First-principles data

r2SCAN+U run on monoclinic CrZnF5 (C2/c) finished: E_form = -2.80 eV per atom
DFT (r2SCAN) run on orthorhombic Zn5Ni4La2 (Fmmm) finished: E_form = -0.32 eV per atom
DFT (r2SCAN) run on orthorhombic TiHf2C3 (Immm) finished: cell volume per atom = 11.8 Å³/atom
DFT (r2SCAN) run on cubic ZnCa3O (Pm-3m), (211) surface finished: electron work function = 2.79 eV
DFT (r2SCAN) run on cubic Ru3Ta (Pm-3m) finished: bulk elastic modulus = 300 GPa
DFT (r2SCAN) run on monoclinic Al3Mn4 (C2/m) finished: cell volume per atom = 14.4 Å³/atom
DFT (r2SCAN) run on tetragonal Cd2Ag4Gd3 (I4/mmm) finished: ρ = 9.21 g/cm^3, E_hull (compound itself excluded from the hull) = 56 meV per atom, cohesive energy per atom = 3.10 eV per atom, DOS at E_F = 0.32 per eV per atom
DFT (r2SCAN) run on monoclinic NaH5P2O6 (Cc), (100) surface (remark: may be polar) finished: E_surf = 0.44 J m-2
DFT (r2SCAN) run on pyrite-type SiO2 finished: E_form = -2.48 eV per atom; vs measured: SiO2 (quartz, P3121): formation enthalpy = -914.4 kJ/mol (298 K)
r2SCAN+U run on manganosite (MnO) finished: E_form = -1.97 eV per atom; vs measured: formation enthalpy = -385.1 kJ/mol (cubic, 298 K)
AFQMC on cohesion (with the RPA's size correction) run on hexagonal AgBaP (P6_3/mmc) finished: atomisation energy per atom calculated with AFQMC = 3.52 eV per atom, correlation fraction of the cohesive energy (E_coh^corr/E_coh) = 50 %
DFT (r2SCAN) run on φ-Al10Mn3, (10-11) surface finished: E_surf = 1.46 J m-2
DFT (r2SCAN) run on orthorhombic RuZr3O (Cmcm) finished: bulk elastic modulus = 167 GPa
r2SCAN+rVV10 run on orthorhombic Rb2S3 (Cmc2_1) finished: magnetization M = 0.00 Bohr magnetons per atom
hybrid DFT (HSE06) run on tetragonal Sn2TiO4 (P4_2/mbc) finished: calculated E_g (direct) = 2.09 eV, ρ = 5.38 g/cm^3, E_hull (compound itself excluded from the hull) = 34 meV per atom; vs measured: optical gap = 1.5 eV (roughly, the onset of the photovoltage, at an unstated temperature, by surface photovoltage spectroscopy, on a powder)
r2SCAN+U+rVV10 run on α-FeSO4 finished: maximum local magnetic moment = 3.45 Bohr magnetons, net magnetization = 0.00 T, energy advantage of parallel spin alignment over the best alternative arrangement = -6.3 meV per magnetic atom; vs measured: ordered moment = 4.1 μB (orthorhombic, for Fe, 4.2 K)